- Ga2SnGeS6 (Fdd2), on the r2SCAN+rVV10 structure: HSE06 calculated Eg (direct) 2.19 eV
- Sm₂O₃ (C2/m, #12): r2SCAN (remark: 4f levels left out) calculated Eg (direct) 4.40 eV; vs lab value: Sm2O3 (B-form, C2/m): optical gap = 5.04 eV (film, 298 K, UV absorption edge)
- KSbSe₂ (P1̄, #2), on the r2SCAN+rVV10 structure: evGW0 calculated Eg (direct) 2.63 eV
- defect chalcopyrite ZnGa2S4 (I-4): HSE06 calculated Eg (direct) 3.50 eV
- pyrite-type NiS₂: HSE06 calculated Eg (direct) 2.53 eV
- Nb₃Se₅Cl₇ (P2₁/m, #11), on the r2SCAN+rVV10 structure: r2SCAN0 calculated Eg (direct) 2.95 eV; vs lab value: band gap = 1.49 eV (monoclinic, 300 K)
- BeAl₂O₄ (Pnma, #62): PBE0 calculated Eg (direct) 9.13 eV; vs lab value: band gap = 9.0 eV (single crystal, 300 K, estimate from VUV reflection and luminescence excitation spectra)
- bixbyite In₂O₃: optB86b-vdW calculated Eg (direct) 1.03 eV; vs lab value: band gap = 2.9 eV (bixbyite, direct)
- rhombohedral perovskite CsGeI₃, on the r2SCAN+rVV10 structure: QSGW with the vertex calculated Eg (direct) 1.54 eV; vs lab value: band gap = 1.6 eV
- hexagonal Na₃Sb (P6₃/mmc, #194), on the r2SCAN+rVV10 structure: HSE06 calculated Eg (direct) 1.04 eV; vs lab value: band gap = 1.1 eV (α)
- Ag3VO4 (C2/c): r2SCANh calculated Eg (direct) 2.28 eV
- rocksalt SrSe (Fm3̄m, #225), on the r2SCAN+rVV10 structure: PBEsol-1/2 calculated Eg (direct) 4.36 eV; vs lab value: smallest direct gap = 4.47 eV (single crystal, optical spectra)
- monazite-type CePO₄: B3LYP calculated Eg (direct) 4.49 eV
- corundum-type Rh₂O₃, on the r2SCAN structure: G0W0@PBE calculated Eg (direct) 1.44 eV; vs lab value: Rh2O3 (III, Pbca): band gap = 1.2 eV
- orthopyroxene-type MnGeO₃: HSEsol calculated Eg (direct) 2.70 eV
- cubic Tl₂O₃, on the r2SCAN structure: HISS calculated Eg (direct) 0.92 eV; vs lab value: band gap = 1.4 eV